Within r2SCAN, BePdSe₂ (P4₂/mmc) is found to have a mean atomic volume of 19.4 A^3/atom.

Mg₂HfB₆ (Cmmm) was studied in PBEsol, where its mean atomic volume equals 9.6 A^3/atom.

Within r2SCAN, YTaRu₄Ge₂ (P4/mmm) is found to have a mean atomic volume of 15.3 A^3/atom.

Within HSE06, Cu12Ti5O16 (I23) is found to have a mean atomic volume of 20.4 A^3/atom.

Within r2SCAN, CuZnFe₂S₄ (I4̄2m) is found to have a mean atomic volume of 18.6 A^3/atom.

Within r2SCAN, copper metaborate CuB₂O₄ is found to have a mean atomic volume of 8.8 A^3/atom. In experiments on it, the volume is 8.90 Å³/atom (diffraction).

Within r2SCAN+rVV10, HgMoAsPSe₂ (P3m1) is found to have a mean atomic volume of 22.4 A^3/atom.

Within r2SCAN, CuPt-ordered InGaP₂ (R3m) is found to have a mean atomic volume of 23.0 A^3/atom.

Within r2SCAN+rVV10, yttrium oxide iodide (Imm2) is found to have a mean atomic volume of 25.1 A^3/atom.

Within r2SCAN, pyrochlore cadmium niobate is found to have a mean atomic volume of 12.8 A^3/atom. Measurements on Cd2Nb2O7 (Fd-3m) find a volume of 12.67 Å³/atom (diffraction).

Fe9Al3S16 (P-4m2) was studied in r2SCAN, where its mean atomic volume equals 18.0 A^3/atom.

Within r2SCAN+rVV10, TiRuAs (P6̄2m) is found to have a mean atomic volume of 14.8 A^3/atom.

Within r2SCAN, HfTi₂TaN₄ (P3̄m1) is found to have a mean atomic volume of 10.3 A^3/atom.

Within r2SCAN, Mg3TiSn2N6 (Pmc21) is found to have a mean atomic volume of 13.3 A^3/atom.

Within r2SCAN, HgCdTe₂ (R3m) is found to have a mean atomic volume of 35.4 A^3/atom.

Cu₅(AsO₄)₃ (C2/c) was studied in r2SCAN+U, where its mean atomic volume equals 12.2 A^3/atom.

Nb₅B₄N₂ (Immm) was studied in r2SCAN, where its mean atomic volume equals 10.5 A^3/atom.

Within rev-vdW-DF2, B2OS2 (P-3m1) is found to have a mean atomic volume of 12.9 A^3/atom.

LiCa₃Ni₈O₁₆ (P1) was studied in r2SCAN, where its mean atomic volume equals 9.5 A^3/atom.

AgCuHgZnBr₆ (C2) was studied in r2SCANh, where its mean atomic volume equals 28.7 A^3/atom.

Within r2SCAN+rVV10, MgZn₂As₂ (I4₁/acd) is found to have a mean atomic volume of 21.0 A^3/atom.

Within rev-vdW-DF2, palladium(IV) oxide (Pnma) is found to have a mean atomic volume of 11.1 A^3/atom.

Within r2SCAN, Ba₅Ga₆O₁₄ (Cmc2₁) is found to have a mean atomic volume of 16.2 A^3/atom.

Within PBEsol, In11S16 (R-3m) is found to have a mean atomic volume of 23.3 A^3/atom.

Within r2SCAN, Sc4Nb5C4N5 (I4mm) is found to have a mean atomic volume of 11.2 A^3/atom.

CsCuO (I4₁/acd) was studied in r2SCAN+U, where its mean atomic volume equals 24.3 A^3/atom. When CsCuO (Ama2) is measured, the volume is 25.60 Å³/atom (diffraction).

calcite-type scandium orthoborate was studied in r2SCAN, where its mean atomic volume equals 10.0 A^3/atom. As measured, it has a volume of 9.93 Å³/atom (diffraction).

Li2PtGe2 (R-3m) was studied in r2SCAN, where its mean atomic volume equals 14.3 A^3/atom.

Within HSE06, Mg₂SnGeP₄ (I4̄) is found to have a mean atomic volume of 23.5 A^3/atom.

Within HSE06+D3, LiGeN (R3m) is found to have a mean atomic volume of 12.0 A^3/atom.

ZnBe₄Te₅ (R3m) was studied in r2SCAN, where its mean atomic volume equals 23.8 A^3/atom.

Within r2SCAN, CoNi (R-3m) is found to have a mean atomic volume of 10.6 A^3/atom.